First-principles data

pyrite-type zinc disulfide
functional: RPBE
V/N: 18.7 Å^3/atom

USi3 [Pm-3m]
functional: PBEsol
V/N: 15.8 Å^3/atom
experiment: volume 16.36 Å³/atom (diffraction)